[r2SCAN+U] Nd8Cr7OsO24 in P-1: volume per atom = 11.7 Å³ per atom
[HSE06] NiCo8Rh15S32 in C2/m: volume per atom = 17.3 Å³ per atom
[HSE06+D3] LaScSe3 in Pnma: volume per atom = 23.2 Å³ per atom
[r2SCANh] Be8Cd8Si16BiAs31 in P1: volume per atom = 21.5 Å³ per atom
[r2SCANh] Zn16Nb7SbN24 in Pm: volume per atom = 12.6 Å³ per atom
[r2SCAN+U] MgFeTi(PO4)3 in R3c: volume per atom = 12.0 Å³ per atom
[r2SCAN] Be31NiO32 in Fmm2: volume per atom = 7.2 Å³ per atom
[r2SCAN] TbPt4Ag in Cmmm: volume per atom = 18.5 Å³ per atom
[r2SCAN] Pt2Al in Pnma: volume per atom = 14.6 Å³ per atom
[r2SCAN] BaMg5Ga3 in Cmcm: volume per atom = 24.4 Å³ per atom
[r2SCAN+rVV10] CdIn2SnAs4 in I-4: volume per atom = 28.1 Å³ per atom
[HSE06] Be7HgSi8As4P12 in P1: volume per atom = 17.7 Å³ per atom
[r2SCAN] Ti3TaN in Pm-3m: volume per atom = 14.4 Å³ per atom
[r2SCAN] Ca7Sn16ReO32 in Cm: volume per atom = 15.2 Å³ per atom
[r2SCAN+rVV10] Ag2CdSnSe3S in Cm: volume per atom = 26.7 Å³ per atom
[r2SCAN+rVV10] SeOF2 in Pca21: volume per atom = 15.4 Å³ per atom; vs lab value: volume 16.44 Å³/atom (diffraction)
[r2SCAN] Cu2AlBO4 in I-4: volume per atom = 9.4 Å³ per atom
[r2SCAN] Ti4CN in P21/c: volume per atom = 12.7 Å³ per atom
[r2SCAN] Ta4CoBe in P4/mcc: volume per atom = 15.1 Å³ per atom
[r2SCAN] Ni2Cu in I4/mmm: volume per atom = 10.8 Å³ per atom
[r2SCANh] In8TiSi7O28 in Cm: volume per atom = 12.1 Å³ per atom
[r2SCAN+rVV10] YScSe2 in R3m: volume per atom = 22.1 Å³ per atom
[r2SCAN] hafnium(IV) fluoride in I4/mmm, non-spin-polarized: volume per atom = 13.2 Å³ per atom; vs lab value: HfF4 (C2/c): volume 11.89 Å³/atom (diffraction)
[HSE06] MgVO3 in Cmcm: volume per atom = 13.8 Å³ per atom; vs lab value: MgVO3 (Cmmm): volume 13.88 Å³/atom (diffraction)